NaFeCl4 (P212121): calculated and measured properties

### Volume
| source | value | notes |
|---|---|---|
| r2SCAN+U | 26.29 Å³/atom | calculated |
| r2SCAN+rVV10 | 24.88 Å³/atom | calculated |
| r2SCAN+U+rVV10 | 25.02 Å³/atom | calculated |
| experiment | 26.45 Å³/atom | diffraction |